Computed values

monoclinic K4CuAgSbBi [Cm], uniaxial ε_[001] = +1.5%, ε⊥ = 0 | HSE06 hybrid DFT | computed band gap 1.5 eV
tetragonal Zn2Cd2S3Se [P4/mmm] | MACE-MPA-0 (machine-learned potential) | shear modulus (Hill average) 33.28 GPa | Young's modulus (Hill average) 87.04 GPa | elastic constant C11 118.5 GPa | elastic constant C12 58.21 GPa | elastic constant C13 53.21 GPa | elastic constant C33 112.9 GPa
tetragonal Mn2AlSi [I4/mmm], treated as non-magnetic | r2SCAN meta-GGA | density of states within about 0.4 eV of the Fermi level 1.412 states/eV per atom | energy relative to the ferromagnetic start 575.7 meV per Mn atom
MgV2O4 [I41/amd], at 5 GPa | N12 | largest spin moment on one atom 1.505 μB; vs experimental value: MgV2O4 (I41/amd) at ambient pressure: ordered moment 0.7 μB (for V, neutron diffraction)
tetragonal MoNi9As2 [P4/mmm], +1.2% (110) biaxial strain | DFT (PBEsol) | density of states within about 0.4 eV of the Fermi level 1.032 states/eV per atom | energy relative to the unstrained cell 3.156 meV/atom | mean in-plane stress, positive in tension 3.908 GPa
monoclinic Sc4CoRh5Sn4 [Pm] | r2SCAN meta-GGA (remark: doubtful: the average over energy may be far from the value at the Fermi level itself, and can even change the other way) | density of states within about 0.4 eV of the Fermi level 0.431 states/eV per atom
cubic Fe2CoGe [F-43m], +1% axial strain in the [001] direction | DFT (PBEsol) | volume 11 Å³/atom
tetragonal LaGeTaO6 [P42nm] | OFR2 | volume 13 Å³/atom
rhombohedral KBiSTe [R3m], R3m atomic arrangement with 50% mixed pairs | DFT (PBEsol) | formation energy -0.7 eV/atom
trigonal Ba2SrScTi2O9 [P-3m1] | HSE06 hybrid DFT | computed band gap 0.0 eV
zinc-blende gallium(III) nitride, +1.6% axial strain in the [110] direction | GLLB-SC | computed smallest direct gap 2.856 eV; vs experimental value: unstrained GaN (cubic, F-43m): band gap 3.3 eV
Heusler MnCo2Si [Fm-3m], -1.2% biaxial strain in the (001) plane | PBEsol+SOC | net magnetic moment 1.2 μB/atom; vs experimental value: unstrained MnCo2Si (Fm-3m): saturation moment per atom 1.225 μB
tetragonal VFe [P4/mmm] | DFT (PBEsol) | net magnetic moment 0.4 μB/atom; vs experimental value: VFe (Pm-3m): net moment 0.41 μB/atom (roughly)
orthorhombic carbon dioxide [Pbcn] | TASK | computed smallest direct gap 9.647 eV
monoclinic RbLiH2Br2Cl2 [C2], C2 atomic arrangement with 22% mixed pairs | r2SCAN meta-GGA | volume 25 Å³/atom
monoclinic KLaTi2O6 [C2/m] | SevenNet-l3i5+D3(BJ) (machine-learned potential) | formation energy -3.0 eV/atom
monoclinic YSc2In3N6 [Cm] | DFT (PBEsol) | formation energy -0.9 eV/atom
rhombohedral Mg2AgO6Cl [R3] | DFT (PBEsol) | reflectance at 589 nm 14.43 % | refractive index at 589 nm 1.486 | extinction coefficient at 589 nm 0.875 | refractive index at 193 nm 1.856 | extinction coefficient at 193 nm 0.766
monoclinic RuMo3 [P21/m] | DFT (PBEsol) | volume 15 Å³/atom
orthorhombic MoIr2Co [Ama2], +2% axial strain in the [100] direction | PET-OMat-S (machine-learned potential) | volume 14 Å³/atom
wurtzite indium(III) phosphide [P63mc], -0.8% (10-10) biaxial strain | PET-OMat-S (machine-learned potential) | volume 26 Å³/atom; vs experimental value: unstrained InP (F-43m): volume 25.41 Å³/atom (diffraction)
cubic BaCrF6 [Fm-3m] | DFT (PBEsol) | density of states within about 0.2 eV of the Fermi level 0.997 states/eV per atom | spin polarisation near the Fermi level 100 % | shear modulus (Hill average) 15.46 GPa | Young's modulus (Hill average) 41.69 GPa | elastic constant C11 114.0 GPa | elastic constant C12 11.84 GPa
tetragonal LaAu4Ge3 [P4/mmm] | HSE06 hybrid DFT | density of states within about 0.2 eV of the Fermi level 0.281 states/eV per atom
stannite Cu2HgGeS4 | r²SCAN+D3(BJ)-ATM+SOC | volume 20 Å³/atom; vs experimental value: volume 19.84 Å³/atom (diffraction)